formula, symmetry, case, theory, remark, result, experiment
VGeSn, Fdd2, "(010) surface plane, film thickness 6.7 Å", DFT (PBEsol), doubtful, DOS near E_F (about ±0.2 eV) 0.937 states/eV per atom; degree of spin polarisation around E_F 15.61 %; highest spin moment of any atom 1.615 μ_B, -
delta-Ni2Al3, P-3m1, "(0001) surface plane, film thickness 4.9 Å", DFT (LDA), -, γ_surf 1.8 J m⁻², -
hcp Ag, P63/mmc, "(0001) surface plane, film thickness 9.5 Å", DFT (PBEsol), -, average distance from each atom to its closest neighbor 2.855 Å; film thickness t from the outermost nuclear positions 6.984 Å; minimum interatomic distance 2.852 Å, -
Ni2GeSi, Pmc21, -, DFT (PBEsol), -, DOS near E_F (about ±0.2 eV) 0.278 states/eV per atom, -
hexagonal graphite (C), -, "2D sheet, 2 ML", DFT (LDA), doubtful, E_vac − E_F 4.7 eV, "C (graphene monolayer, P63/mmc): work function 4.47 eV (monolayer, UPS)"
rock-salt SnSe, Fm-3m, "(110) surface, 14.7 Å film", HSE03, -, E_vac − E_F 4.3 eV, SnSe (Pnma): work function 3.9 eV
ScInAl4N6, Cm, -, DFT (PBEsol), -, lattice parameter a 5.625 Å; b 9.785 Å; length of lattice vector c 5.107 Å, -
VW2, -, "(001) film, about 13 Å thick ({110} on the underlying cubic axes), with Re for the outermost W", WC, -, DOS near E_F (about ±0.2 eV) 0.601 states/eV per atom, -
BiMn2SbO6, R3, "neutral interstitial copper atom, simulation box of 30 atoms", PBE+U, -, net spin magnetisation per cell 25 μ_B; highest spin moment of any atom 4.197 μ_B, -
ZrSi2, Fddd, -, DFT (PBE), -, lattice parameter a 5.109 Å; b 8.678 Å; length of lattice vector c 9.006 Å; crystal density 4.903 g/cm³; average distance from each atom to its closest neighbor 2.665 Å; minimum interatomic distance 2.638 Å, "ZrSi2 (orthorhombic, Cmcm): density 4.88 g/cm³ (theoretical density)"
hexagonal CdTe, -, "(10-10) surface plane, film thickness 4.0 Å", DFT (r2SCAN), -, electron affinity (EA) 3.4 eV, "CdTe (cubic, F-43m): electron affinity 4.28 eV"
TiTaO4, Cmmm, -, DFT (PBEsol), -, highest spin moment of any atom 0.379 μ_B, -
GeSi2, C2/m, "(110) surface plane, H-terminated 11.1 Å slab", DFT (PBEsol), -, electron affinity (EA) 3.6 eV, -
CdZnGe2O6, R3, "neutral antisite cadmium on the zinc sublattice, simulation box of 40 atoms", DFT (PBE), -, mean radial shift ⟨Δr⟩ of the defect's first neighbours (negative if inward) 0.113 Å; maximum displacement of a host atom from its unrelaxed position 0.117 Å, -
BiSbOS2, -, 2D sheet, DFT (PBEsol), -, formation energy from the elements -0.6 eV per atom, -
GaP, I-4m2, "Al substituting for Ga, under +2.4% of biaxial strain in the (001) plane, 1 in 16", PBE0@PBE, -, theoretical maximum bandgap in the neighbourhood of the Fermi energy 2.492 eV; theoretical HOMO-LUMO energy gap ΔE_HL 2.492 eV, undoped GaP (F-43m): band gap 2.26 eV (approximate)
Sr2ZrTiO6, I4/m, "nitrogen substituting for oxygen (6-fold site), 1 out of 18", DFT (r2SCAN), -, net spin magnetisation per cell 1.003 μ_B; highest spin moment of any atom 0.531 μ_B, -
Ba3Zn3AsPTeO14, P3, -, DFT (PBE), -, crystal density 5.006 g/cm³; average distance from each atom to its closest neighbor 1.897 Å; lattice parameter a 8.712 Å; length of lattice vector c 5.377 Å; average bond length from P to its 4 closest atoms 1.561 Å; average bond length from As to its 4 closest atoms 1.724 Å, -
orthorhombic ZnSiN2, Pna21, "(100) surface, 13.1 Å film", DFT (PBEsol), -, γ_surf 2.1 J m⁻², -
WAl12, Im-3, "(001) surface plane, film thickness 7.5 Å", DFT (PBEsol), -, γ_surf 1.3 J m⁻², -
InSb2S4Cl, C2/m, "2D sheet, 2 ML", PBE+D3(BJ), -, electron affinity (EA) 4.3 eV, -
t-HfO2, -, "(100) surface plane, film thickness 7.2 Å", SevenNet-0 (machine-learned potential), -, γ_surf 1.0 J m⁻², -
laitakarite (Bi4Se3), R-3m, -, r2SCAN+D3(BJ), -, theoretical HOMO-LUMO energy gap ΔE_HL 0.117 eV, -
Mg5S3Te2, I-4m2, "(100) surface, 6.4 Å film", DFT (PBEsol), -, electron affinity (EA) 3.1 eV, -
In2SeS, -, "phosphorus substituting for selenium in a sheet, 1 out of 9", DFT (PBEsol), doubtful, electron affinity (EA) 5.7 eV, -
In2TeS2, Cc, -, DFT (PBEsol), -, atomic volume 29 Å^3/atom, -
InAlPSb, R3m, "(11-20) surface plane, film thickness 8.5 Å", HSE06@PBE, -, VBM depth below vacuum 5.4 eV, -
ZrTiSi2, Pmn21, "(100) surface plane, film thickness 7.5 Å", DFT (LDA), -, DOS near E_F (about ±0.2 eV) 0.610 states/eV per atom, -
LaTiSi2, Pmc21, "Nb substituting for Ti, 12.5% Nb", DFT (PBE), -, DOS near E_F (about ±0.4 eV) 0.777 states/eV per atom, -
LiSr2Ge3, Pnnm, "(010) surface plane, film thickness 11.7 Å", DFT (r2SCAN), -, DOS near E_F (about ±0.2 eV) 0.173 states/eV per atom, -
SnSiC2, P3m1, "neutral antisite carbon on the silicon sublattice (site 3 of 3), pure-element reservoirs, 36-atom supercell", SevenNet-0 (machine-learned potential), -, energy of formation 4.8 eV, -
Ga2SeS, Cm, "2D sheet, 2 ML", PBE0@PBE, doubtful, VBM depth below vacuum 6.3 eV, -